Computed values

- ThRh2 (P63/mmc), at 6 GPa: PET-OMat-S (machine-learned potential) (remark: without LO-TO splitting) top zone-centre optical mode 163 cm^-1
- InGaAsBi (Pmm2, no. 25): DFT (LDA) (remark: without LO-TO splitting) top zone-centre optical mode 218 cm^-1
- Cd2AsI, isolated sheet, at the lattice parameters of Cd2AsBr: DFT (LDA) (remark: without LO-TO splitting) top zone-centre optical mode 240 cm^-1
- PdZrS4 (P2/m, no. 10): rVV10 (remark: without LO-TO splitting) top zone-centre optical mode 321 cm^-1
- Nb3CP2 (P-3m1, no. 164): MACE-MPA-0 (machine-learned potential) (remark: without LO-TO splitting) top zone-centre optical mode 530 cm^-1
- Ge2SnTiO6 (R3m, no. 160): MACE-MPA-0 (machine-learned potential) (remark: without LO-TO splitting) top zone-centre optical mode 677 cm^-1
- Li4AgBr5 (I4/mmm): PET-MAD-S 1.6 (machine-learned potential) (remark: without LO-TO splitting) top zone-centre optical mode 294 cm^-1
- WNb (Pm-3m), at 4 GPa: DFT (LDA) (remark: without LO-TO splitting) top zone-centre optical mode 244 cm^-1
- Hg2Pt (P4/mmm, no. 123), -3% axial strain in the [110] direction: DFT (r2SCAN) (remark: without LO-TO splitting) top zone-centre optical mode 165 cm^-1
- MnTe (Fm-3m): DFT (r2SCAN) (remark: not the ground state; without LO-TO splitting) top zone-centre optical mode 116 cm^-1 [measured: MnTe (F-43m): highest zone-centre phonon = 190 cm⁻¹ (film, 17 K, Raman scattering)]
- β-NaFeO2-type InLiSe2, (010) plane strained biaxially by -3%, remaining dimensions unchanged: DFT (PBEsol) (remark: without LO-TO splitting) top zone-centre optical mode 398 cm^-1
- Sc2RuLi (Fm-3m, no. 225): DFT (r2SCAN) (remark: without LO-TO splitting) top zone-centre optical mode 392 cm^-1
- 1T-NbSe2 (P-3m1, no. 164), (0001) plane strained biaxially by -1.5%, remaining dimensions unchanged: GFN1-xTB (tight binding) (remark: without LO-TO splitting) top zone-centre optical mode 288 cm^-1
- Al2AsSb (P-4m2, no. 115): PBE+D3 (remark: without LO-TO splitting) top zone-centre optical mode 357 cm^-1
- Fe3RuSi4 (R3, no. 146): DFT (PBEsol) (remark: without LO-TO splitting) top zone-centre optical mode 476 cm^-1
- Ge5Si3 (P3m1, no. 156), -3.6% uniaxial deformation along [0001], cell otherwise fixed: PET-OMat-S (machine-learned potential) (remark: without LO-TO splitting) top zone-centre optical mode 473 cm^-1
- trigonal Se (P3221), -3.6% biaxial strain in the (0001) plane: DFT (LDA) (remark: without LO-TO splitting) top zone-centre optical mode 190 cm^-1 [measured: unstrained Se (P3221): highest zone-centre phonon = 237 cm⁻¹ (Raman-active A1 mode)]
- MoNb (Cmmm, no. 65): PET-OMAD-S (machine-learned potential) (remark: without LO-TO splitting) top zone-centre optical mode 235 cm^-1
- Zr2Hf2C3N (R3m, no. 160): MACE-MPA-0 (machine-learned potential) (remark: without LO-TO splitting) top zone-centre optical mode 646 cm^-1
- B2 AlPt: PET-OMat-S (machine-learned potential) (remark: without LO-TO splitting) top zone-centre optical mode 209 cm^-1
- zinc-blende InSb (F-43m): PET-OMat-S (machine-learned potential) (remark: without LO-TO splitting) top zone-centre optical mode 161 cm^-1 [measured: highest zone-centre phonon = 180 cm⁻¹ (zinc blende, Raman spectroscopy)]
- GaInS2 (R3m, no. 160): PBE+D3 (remark: without LO-TO splitting) top zone-centre optical mode 326 cm^-1
- Sn2GeSi (Pmm2): PET-MAD-S 1.6 (machine-learned potential) (remark: without LO-TO splitting) top zone-centre optical mode 338 cm^-1
- Al4WTi (F222, no. 22): PET-OMat-S (machine-learned potential) (remark: without LO-TO splitting) top zone-centre optical mode 375 cm^-1
- In2NP (Pmc21), +2% uniaxial strain along [100]: DFT (PBEsol) (remark: without LO-TO splitting) top zone-centre optical mode 511 cm^-1
- hexagonal WO3 (P6/mmm, no. 191): DFT (PBEsol) (remark: without LO-TO splitting) top zone-centre optical mode 973 cm^-1
- CuPt-ordered Ga2PAs, at the lattice parameters of Al2PAs: DFT (LDA) (remark: without LO-TO splitting) top zone-centre optical mode 357 cm^-1
- Al2Ru (P-3m1, no. 164), at the lattice parameters of CoAl2: DFT (PBE) (remark: doubtful: differences from other cells or methods may come from unequal k-meshes, smearings or other settings; without LO-TO splitting) top zone-centre optical mode 410 cm^-1
- SnMg2SiO6 (R3, no. 146), at the lattice parameters of Mg2GeSiO6: rigid-ion Morse (force field) (remark: without LO-TO splitting) top zone-centre optical mode 885 cm^-1
- CoCl2, isolated sheet, uniaxial strain of +0.5% in the sheet plane, transverse to the shortest primitive vector: DFT (PBE) (remark: without LO-TO splitting) top zone-centre optical mode 243 cm^-1
- NiCoPd (P-6m2, no. 187): MACE-MPA-0 (machine-learned potential) (remark: without LO-TO splitting) top zone-centre optical mode 242 cm^-1
- TiO2 (P3221, no. 154), +1.6% equibiaxial strain in (0001): GFN1-xTB (tight binding) (remark: without LO-TO splitting) top zone-centre optical mode 825 cm^-1 [measured: unstrained TiO2 (rutile, P42/mnm): highest zone-centre phonon = 826 cm⁻¹ (B2g, highest Raman-active mode)]